monoclinic RbNaZnP₂O₇ [P2₁/c]; DFT-HSE06; calculated bandgap energy 6.27 eV
tetragonal Rb₂MgBr₄ (001) surface [I4/mmm]; r2SCAN+rVV10; surface formation energy 0.16 J m⁻²
tetragonal CdV₂O₄ [I4₁/a]; r2SCAN+U; enthalpy of formation -2.20 eV per atom
orthorhombic Bi₂In₃S₇ [Cmc2₁]; r2SCAN+rVV10; G-modulus 16 GPa; Young's modulus 44 GPa
tetragonal UCoAs₂ [P4/nmm]; DFT-r2SCAN (remark: the magnetic order is undecided); maximum local magnetic moment 2.00 Bohr magnetons; volume magnetization μ0M 0.09 T; abs((N_↑ − N_↓)/(N_↑ + N_↓)) at EF 49 %; FM stabilisation energy against the most favourable competing order -82 meV per magnetic atom; vs experimental value: net moment 0.45 μB/atom (roughly)
tetragonal Hg₂CdZnS₄ (001) surface [I4̄2m]; DFT-r2SCAN; E_vac − E_VBM 5.87 eV
hexagonal Nb₂Fe₃Ga [P6₃/mmc]; DFT-r2SCAN; elongation of the Wulff shape 1.04; equilibrium morphology flatness 1; Wulff area fraction of the main facet family 31 %; Wulff-shape surface energy Σγ_hkl A_hkl/ΣA_hkl 2.46 J m⁻²; formation energy E_f of 5 nm NPs 0.071 eV per atom; sphericity of the equilibrium crystal shape 0.98
tetragonal Sc₂CuSe [P4/nmm]; r2SCAN+rVV10; enthalpy of formation -0.92 eV per atom